Task: estimate the r2SCAN+rVV10 result for N2O7W [P-1, triclinic].
Answer: ΔEf -1.0 eV atom⁻¹

Task: estimate the HSE06+D3 result for As2Se3V3 [P1, triclinic].
Answer: theoretical Eg 0.8 eV

Task: estimate the DFT-r2SCAN result for Ga2O3 [Immm].
Answer: ΔEf -2.0 eV atom⁻¹
Experimentally, Ga2O3 (monoclinic, C2/m) has a formation enthalpy of -1089.1 kJ/mol, or -2.2576 eV/atom (298 K).

Q: What does r2SCAN+U give for FeMoO4 [P-421m, tetragonal]?
A: The highest magnetic moment on any atom is 3.95 μ_B, the magnetic polarization J is 0.00 T and the energy change from FM to the most stable non-FM ordering is -107 meV per magnetic atom.

Task: estimate the PBEsol+DMFT at 600 K with a fixed double counting result for C3Mn4N [P-6m2, hexagonal] (double counting: fixed, bands: pbesol, kelvin: 600).
Answer: proportion of states on the magnetic ions at the poorer edge of the DMFT band gap, defined as 0 if the gap is absent or set by a broad band 0.00 % and DMFT average long-lived local moment per Mn atom 0.18 μ_B

Q: What does optB86b-vdW give for Ba3Pb2Ra2Te4 [R-3m, rhombohedral]?
A: The total magnetic moment per atom is 0.0 μB/atom.

Task: estimate the DFT-r2SCAN result for Bi4O7 [P-1, triclinic].
Answer: volume per atom 16 Å^3/atom
Measurements on it find a volume of 15.47 Å³/atom (diffraction).

Q: What does r2SCAN+rVV10 give for Sb2Sn3Te6 [Cmcm, orthorhombic]?
A: The ΔEf is -0.2 eV atom⁻¹.

Task: estimate the DFT-r2SCAN result for a BClF10(101) slab [P4/n, tetragonal] (remark: perhaps lowered by a distortion).
Answer: surface energy 0.2 J m⁻²

Q: What does DFT-r2SCAN give for MnFe2Ir [Amm2]?
A: The ΔEf is -0.1 eV atom⁻¹.

Task: estimate the r2SCAN+rVV10 result for CoInP [P21/m, monoclinic] (spin polarization neglected).
Answer: ΔEf -0.3 eV atom⁻¹

Q: What does DFT-r2SCAN give for Rb2W2O3(O2)4·3H2O [P-1]?
A: The volume per atom is 12 Å^3/atom.

Q: What does DFT-r2SCAN give for CoFeIr2 [P4mm, tetragonal]?
A: The highest magnetic moment on any atom is 3.08 μ_B, the magnetic polarization J is 0.00 T, the absolute DOS spin polarization at EF is 0.00 % and the energy change from FM to the most stable non-FM ordering is -44.5 meV per magnetic atom.

Task: estimate the r2SCAN+rVV10 result for Heusler GeMnRh2 [Fm-3m, cubic].
Answer: total magnetic moment per atom 1.3 μB/atom
In the lab, it shows a saturation moment per atom of 1.07 μB (L21, spontaneous magnetisation at 4.2 or 5 K).

Q: What does DFT-r2SCAN give for NbO5P [Cc, monoclinic]?
A: The ΔEf is -2.7 eV atom⁻¹.

Q: What does DFT-r2SCAN give for MgIr2Zn5 [P4/mmm]?
A: The shear modulus μ is 57.4 GPa and the Young's modulus is 153 GPa.

Task: estimate the DFT-r2SCAN result for AlGdO2 [Pmn21, orthorhombic].
Answer: crystallographic density Dx 7.08 g/cm3, energy above the lowest-energy combination of other phases 93 meV/atom, E_coh per atom 6.33 eV atom⁻¹ and DOS at EF 0.04 per eV per atom

Task: estimate the DFT-r2SCAN result for Ga3N4Y [P3m1, trigonal].
Answer: theoretical Eg 0.6 eV

Task: estimate the DFT-HSE06 result for Cs4HgP2 [R-3m, rhombohedral].
Answer: theoretical minimum direct energy gap 1.81 eV and theoretical E_gap with SO coupling 1.48 eV

Q: What does DFT-r2SCAN give for MgMn2Pd3 [P2/m, monoclinic]?
A: The total magnetic moment per atom is 0.0 μB/atom.

Q: What does DFT-r2SCAN give for Au4Cs4Rb [I4/m, tetragonal] (remark: the magnetic order is undecided)?
A: The total magnetic moment per atom is 0.1 μB/atom.

Q: What does DFT-r2SCAN give for a Li2S(0001) slab [P-3m1, trigonal] (remark: perhaps lowered by a distortion)?
A: The surface energy is 0.9 J m⁻².

Q: What does r2SCAN+DMFT at 600 K with a fixed double counting give for NiPd6Sn [P4/mmm, tetragonal] (double counting: fixed, bands: r2scan, kelvin: 600)?
A: The proportion of states on the magnetic ions at the poorer edge of the DMFT band gap, defined as 0 if the gap is absent or set by a broad band is 0.00 %.

Task: estimate the DFT-r2SCAN result for Be4BP [I41/amd].
Answer: theoretical Eg 0.0 eV